lonsdaleite (carbon) (P6₃/mmc, no. 194), relaxed from the hexagonal diamond structure | r2SCAN+rVV10 | lowest optical phonon at the zone centre (negative if imaginary): 538.1 cm⁻¹ | mean lattice thermal conductivity at 300 K: 1828 W/(m K) | lattice thermal conductivity across the c axis at 300 K: 1870 W/(m K) | lattice thermal conductivity along the c axis at 300 K: 1743 W/(m K) | mean lattice thermal conductivity at 300 K with a single isotope of each element: 2364 W/(m K) [observed: C (diamond, Fd-3m): thermal conductivity 2000 W/(m K) (293 K); C (graphite, P63/mmc): thermal conductivity 2000 W/(m K) (in the basal plane, 298 K, HOPG), thermal conductivity 5.71 W/(m K) (along c, 300 K, pyrolytic)]
tetragonal TiCo₃Ga₄ (P4/mmm, no. 123), with the lattice vectors of MnCo₃Ga₄ | PBEsol | lowest optical phonon at the zone centre (negative if imaginary): 101.5 cm⁻¹
tetragonal KMgBi (P4/nmm, no. 129) | r²SCAN | lowest optical phonon at the zone centre (negative if imaginary): 57.90 cm⁻¹ | mean lattice thermal conductivity at 300 K: 2.858 W/(m K) | lattice thermal conductivity across the c axis at 300 K: 3.776 W/(m K) | lattice thermal conductivity along the c axis at 300 K: 1.021 W/(m K) | mean lattice thermal conductivity at 300 K with a single isotope of each element: 2.895 W/(m K) [observed: thermal conductivity 3.4 W/(m K) (single crystal, in the basal plane, 300 K, steady-state heater and sink), thermal conductivity 0.929 W/(m K) (single crystal, along c, 300 K, steady-state heater and sink)]
TiW2C2 (Immm) | r²SCAN | lowest optical phonon at the zone centre (negative if imaginary): 154.6 cm⁻¹
hexagonal Mg₂CoSn (P6₃/mmc, no. 194), under uniaxial strain of +2% in the [112̄0] direction, other dimensions fixed | HSE06 | lowest optical phonon at the zone centre (negative if imaginary): 81.60 cm⁻¹
rhombohedral SrPd₂Sb (R3̄m, no. 166) | PET-OMAD-S (machine-learned potential) | lowest optical phonon at the zone centre (negative if imaginary): 59.28 cm⁻¹
CuAu-ordered GaAlAs₂ (P4̄m2, no. 115), at 1 GPa | PBEsol | lowest optical phonon at the zone centre (negative if imaginary): 80.75 cm⁻¹ | mean lattice thermal conductivity at 300 K: 36.89 W/(m K) | lattice thermal conductivity across the c axis at 300 K: 38.80 W/(m K) | lattice thermal conductivity along the c axis at 300 K: 33.09 W/(m K) | mean lattice thermal conductivity at 300 K with a single isotope of each element: 37.39 W/(m K) [observed: Al0.5Ga0.5As (alloy, F-43m) at ambient pressure: thermal conductivity 11 W/(m K) (alloy)]
cubic ZrCu₂Ga (Fm3̄m, no. 225), uniaxial strain ε = -0.75% along [111] | r²SCAN | lowest optical phonon at the zone centre (negative if imaginary): 137.4 cm⁻¹
orthorhombic Y₂HfN (Immm, no. 71) | PET-OMat-S (machine-learned potential) | lowest optical phonon at the zone centre (negative if imaginary): 122.6 cm⁻¹
hexagonal ScHf₃Nb₂ (P6̄2m, no. 189) | MACE-MPA-0 (machine-learned potential) | lowest optical phonon at the zone centre (negative if imaginary): 34.41 cm⁻¹
monoclinic In₂AlPAs₂ (Cm, no. 8) | PBEsol | lowest optical phonon at the zone centre (negative if imaginary): 58.56 cm⁻¹
KSr3Zn2 (P4mm) | SevenNet-0 (machine-learned potential) | lowest optical phonon at the zone centre (negative if imaginary): 21.72 cm⁻¹
cubic Sr₆TiO₈ (Fm3̄m, no. 225) | r²SCAN | lowest optical phonon at the zone centre (negative if imaginary): 72.66 cm⁻¹ | mean lattice thermal conductivity at 300 K: 4.178 W/(m K) | mean lattice thermal conductivity at 300 K with a single isotope of each element: 4.189 W/(m K)
tetragonal BaSrLa₄Cd₂O₁₀ (I422, no. 97) | r²SCAN | lowest optical phonon at the zone centre (negative if imaginary): -46.47 cm⁻¹ | mean electronic relative permittivity: 4.464 | long-wavelength refractive index (mean over directions): 2.113 | birefringence (extraordinary less ordinary index): 0.015
In3Ga4P6As (R3m) | PBEsol | lowest optical phonon at the zone centre (negative if imaginary): 34.12 cm⁻¹
tetragonal HfZrN₂O (I4mm, no. 107) | PBEsol | lowest optical phonon at the zone centre (negative if imaginary): 168.8 cm⁻¹
tetragonal Ba₂O (P4/nmm, no. 129) | optPBE-vdW | lowest optical phonon at the zone centre (negative if imaginary): 50.33 cm⁻¹
NbRu3RhAl3 (Amm2) | MACE-MPA-0 (machine-learned potential) | lowest optical phonon at the zone centre (negative if imaginary): 136.5 cm⁻¹
trigonal PbGe₈Si₃ (P3m1, no. 156), at 4 GPa | vdW-DF2 | lowest optical phonon at the zone centre (negative if imaginary): 26.70 cm⁻¹
KGaGeBrCl5 (P1) | PBEsol | lowest optical phonon at the zone centre (negative if imaginary): 31.65 cm⁻¹ | mean electronic relative permittivity: 3.399 | long-wavelength refractive index (mean over directions): 1.844
tetragonal VGaCo₂ (P4/mmm, no. 123) | r²SCAN | lowest optical phonon at the zone centre (negative if imaginary): 154.4 cm⁻¹
rhombohedral platinum diselenide (R3̄m, no. 166) | r2SCAN+rVV10 | lowest optical phonon at the zone centre (negative if imaginary): 177.6 cm⁻¹
tetragonal MgZnPb₂As₄ (I4̄, no. 82) | PET-OMat-S (machine-learned potential) | lowest optical phonon at the zone centre (negative if imaginary): 44.94 cm⁻¹
hexagonal zinc sulphide, strained +2.25% in shear between [11̄00] and [0001] | HISS | lowest optical phonon at the zone centre (negative if imaginary): 75.89 cm⁻¹
orthorhombic Zn₃S₂Te (Imm2, no. 44) | LDA | lowest optical phonon at the zone centre (negative if imaginary): 64.59 cm⁻¹
monoclinic Zn₆S₅Te (Cm, no. 8) | Stillinger-Weber (force field) | lowest optical phonon at the zone centre (negative if imaginary): 71.93 cm⁻¹
K4Se3S (P3m1) | PBEsol | lowest optical phonon at the zone centre (negative if imaginary): 42.73 cm⁻¹
CaCdLaAg (P4mm) | PET-OMat-S (machine-learned potential) | lowest optical phonon at the zone centre (negative if imaginary): 70.60 cm⁻¹
rhombohedral Mg₂AsH (R3̄m, no. 166) | r²SCAN | lowest optical phonon at the zone centre (negative if imaginary): -419.5 cm⁻¹
monoclinic Na₂Hf₂O₅ (C2/m, no. 12) | r²SCAN | lowest optical phonon at the zone centre (negative if imaginary): 35.19 cm⁻¹ | mean electronic relative permittivity: 2.903 | long-wavelength refractive index (mean over directions): 1.704
tetragonal FePd₃ (I4/mmm, no. 139) | HSE06 | lowest optical phonon at the zone centre (negative if imaginary): 131.4 cm⁻¹
cubic LaCd₂ (Fd3̄m, no. 227) | HSE06 | lowest optical phonon at the zone centre (negative if imaginary): 66.77 cm⁻¹